[rev-vdW-DF2] monoclinic AlB2N3 in C2/m, monoclinic: average volume per atom = 10.4 Å³/atom
[r2SCAN+rVV10] WS2 in P63/mmc, on the lattice of WSe2 (remark: without LO-TO splitting): ω_max(Γ) = 414 cm^-1; vs experiment: unstrained WS2 (P63/mmc): highest zone-centre phonon = 438.3 cm⁻¹ (powder, 300 K, infrared reflectance)
[PBE+D3(BJ)] hexagonal BP (boron monophosphide) in P-6m2, hexagonal, started as WC type: formation energy from the elements = 0.79 eV per atom; vs experiment: BP (F-43m): formation enthalpy = -0.5984 eV/atom (298 K, fluorine combustion calorimetry)
[GLLB-SC] WMoTeSe3 in P1, -1% uniaxial strain along [001]: computed Eg = 1.38 eV